NaLi2VS2Se2 (Cmm2) | GGA-PBEsol (remark: doubtful) | directionally averaged hole effective mass (harmonic mean): 2.765 m_0
hcp Rh (P6_3/mmc, hexagonal) | PBEsol+SOC | computed band gap: 0.0 eV; vs expt.: Rh (Fm-3m): band gap = 0 eV (a metal, no gap)
LiAgIn2Se3S (P1) | HSE | average distance d_avg from Se to the 4 nearest atoms: 2.610 Å
B2 PdAl (Pm-3m), +2.4% biaxial strain in the (001) plane | PET-MAD-S 1.6 (machine-learned potential) | minimum optical phonon frequency ω_min at the Γ point (imaginary modes negative): 224.2 1/cm
YZr2N3 (I4/mmm), +0.5% biaxial strain in the (001) plane | MS-B86bl | mean atomic volume: 13 A^3/atom
Y2O3 (Pbcn, orthorhombic), at 20 GPa | DD-r2SCANH | computed minimum direct energy gap: 7.242 eV; vs expt.: Y2O3 (Ia-3) at ambient pressure: band gap = 5.6 eV (approximate value)
Na2In2TeSe3 (C2, monoclinic), on the lattice of Ag2In2TeSe3 | B1WC | computed minimum direct energy gap: 2.443 eV
Ba6Te2S3Se (C2, monoclinic) | GGA-PBEsol | vt (polycrystal): 2.119 km s⁻¹ | θD from elastic constants: 213.2 K
Ga4BAs5 (I-4m2) | PET-OMat-S+D3(BJ) (machine-learned potential) | enthalpy of formation: -0.1 eV/atom
ReMoS3Te (P3m1, trigonal), at 6 GPa | r2SCAN+D3(BJ)-ATM | computed band gap: 0.0 eV
ScInN2 (R3m, rhombohedral) | LDA | minimum optical phonon frequency ω_min at the Γ point (imaginary modes negative): 107.0 1/cm
Cu2HgTiSSe3 (Cm, monoclinic), +4.5% shear strain between [001] and [010] | r2SCAN+SOC | E_strain: 2.416 meV per atom | stress in shear: 0.768 GPa
CaPdGa6 (P4/mmm, tetragonal) | LDA | DOS within ~0.2 eV of EF: 0.250 states/eV per atom
CdO (P6_3/m, hexagonal) | LDA | mean atomic volume: 19 A^3/atom; vs expt.: CdO (Fm-3m): volume = 12.94 Å³/atom (diffraction)
BaCaAuP (F-43m, cubic) | GGA-PBEsol | elastic tensor component C44: 10.66 GPa | Voigt-Reuss-Hill Poisson ratio ν_VRH: 0.338 | vL (polycrystal): 3.379 km s⁻¹ | vt (polycrystal): 1.671 km s⁻¹ | θD from elastic constants: 189.0 K
MgHg2O3 (Immm) | GGA-PBEsol | minimum optical phonon frequency ω_min at the Γ point (imaginary modes negative): 64.57 1/cm
IrRuO4 (Cmmm), 1 + 1 superlattice | PBEsol+DMFT | computed band gap: 0.0 eV
white tin (Sn), -3.6% uniaxial strain along [100] | r²SCAN | electrical resistivity at 300 K: 11 micro-ohm cm; vs expt.: unstrained Sn (β (white tin), I41/amd): resistivity = 11 μΩ cm (273 K)
Ca2MgAsSb (Cmc2_1, orthorhombic) | SevenNet-0 (machine-learned potential) | mean atomic volume: 28 A^3/atom
RuPSe (P2_1/c, monoclinic), +1.5% biaxial strain in the (001) plane | GGA-PBEsol | mean atomic volume: 16 A^3/atom
Au6LiAg (Cmmm, orthorhombic) | r²SCAN | mean atomic volume: 17 A^3/atom
KInO2 (P-3m1) | LDA | computed minimum direct energy gap: 2.215 eV
Cd2Zn4S2TeSe3 (C2, monoclinic) | GLLB-SC | electron band mass: 0.13 m_0
MoPtAl2 (P4/mmm, tetragonal) | optB88-vdW | DOS within ~0.2 eV of EF: 0.724 states/eV per atom | mean Fermi velocity ⟨vF⟩: 3.106 10⁵ m/s